Simulation summary

BeB2O4 (P21/c) / r2SCAN / shear modulus: 163 GPa / Young's modulus: 385 GPa
GeNb<sub>2</sub>Ta<sub>2</sub>V<sub>7</sub> (No. 166) / r2SCAN / shear modulus: 65 GPa / Young's modulus: 176 GPa
NiPdP4 (P-1) / r2SCAN+rVV10 / shear modulus: 71 GPa / Young's modulus: 179 GPa
AsRhSe (No. 198) / r2SCAN+D4 / shear modulus: 94 GPa / Young's modulus: 234 GPa
BiLu<sub>3</sub>Mo<sub>2</sub>O<sub>12</sub> (No. 3) / r2SCAN+U / shear modulus: 74 GPa / Young's modulus: 193 GPa
BiInNi<sub>2</sub>Th<sub>2</sub> (No. 122) / r2SCAN / shear modulus: 47 GPa / Young's modulus: 121 GPa
Mo<sub>2</sub>Si<sub>6</sub>Ta (No. 139) / r2SCAN / shear modulus: 177 GPa / Young's modulus: 415 GPa
BaFeLaO<sub>4</sub> (No. 107) / r2SCAN+U / shear modulus: 61 GPa / Young's modulus: 156 GPa
Sc3B4O (P-6m2) / r2SCAN / shear modulus: 142 GPa / Young's modulus: 341 GPa
Se<sub>3</sub>Sn<sub>2</sub> (No. 148) / r2SCAN / shear modulus: 14 GPa / Young's modulus: 38 GPa
C<sub>3</sub>NbZr<sub>2</sub> (No. 194) / r2SCAN / shear modulus: 149 GPa / Young's modulus: 374 GPa
Cs<sub>2</sub>PtC<sub>18</sub>H<sub>18</sub>Cl<sub>6</sub> (No. 164) / r2SCAN+rVV10 / shear modulus: 31 GPa / Young's modulus: 76 GPa
ZrTi6N7 (R-3) / r2SCAN / shear modulus: 185 GPa / Young's modulus: 456 GPa
Li<sub>4</sub>O<sub>5</sub>W (No. 2) / r2SCAN+U / shear modulus: 61 GPa / Young's modulus: 151 GPa
La<sub>2</sub>NiO<sub>6</sub>Ti (No. 2) / r2SCAN+U / shear modulus: 80 GPa / Young's modulus: 206 GPa
InSbTe (No. 164) / r2SCAN+rVV10 / shear modulus: 16 GPa / Young's modulus: 44 GPa
NbGaSi (I41/amd) / r2SCAN+D4 / shear modulus: 118 GPa / Young's modulus: 285 GPa
V2W2O11 (P21/c) / r2SCAN+U / shear modulus: 46 GPa / Young's modulus: 106 GPa
B<sub>2</sub>O<sub>5</sub>Si (No. 152) / r2SCAN / shear modulus: 36 GPa / Young's modulus: 80 GPa
NaLaCo4P4 (P4/mmm) / r2SCAN / shear modulus: 65 GPa / Young's modulus: 162 GPa
Be<sub>3</sub>LiNi<sub>4</sub> (No. 229) / r2SCAN / shear modulus: 113 GPa / Young's modulus: 278 GPa
S<sub>2</sub>Sb<sub>2</sub>Se (No. 160) / r2SCAN+rVV10 / shear modulus: 22 GPa / Young's modulus: 56 GPa
BeGa<sub>2</sub>O<sub>4</sub> (No. 122) / PBEsol / shear modulus: 65 GPa / Young's modulus: 167 GPa
YCAt (C2/m) / r2SCAN+D4 / shear modulus: 14 GPa / Young's modulus: 36 GPa
O<sub>4</sub>SnZr (No. 109) / r2SCAN / shear modulus: 95 GPa / Young's modulus: 247 GPa
K<sub>3</sub>N<sub>3</sub>W (No. 63) / r2SCAN / shear modulus: 28 GPa / Young's modulus: 72 GPa
In<sub>2</sub>MgN<sub>4</sub>Sn (No. 31) / r2SCAN / shear modulus: 61 GPa / Young's modulus: 160 GPa
Si<sub>3</sub>Ti<sub>5</sub> (No. 140) / r2SCAN / shear modulus: 81.7 GPa / Young's modulus: 207 GPa [experiment: Si3Ti5 (P63/mcm): shear modulus 96 GPa (single crystal, Hill average of elastic constants measured by resonance), Young's modulus 268 GPa (nanoindentation)]
Ag<sub>3</sub>O (No. 162) / r2SCAN+rVV10 / shear modulus: 33 GPa / Young's modulus: 92 GPa
orthorhombic CrO<sub>4</sub>V (No. 63) / r2SCAN / shear modulus: 64 GPa / Young's modulus: 160 GPa
CdBi2 (P21/c) / r2SCAN+rVV10 / shear modulus: 11 GPa / Young's modulus: 30 GPa
B<sub>2</sub>O<sub>6</sub>SrZr (No. 148) / r2SCAN / shear modulus: 48 GPa / Young's modulus: 127 GPa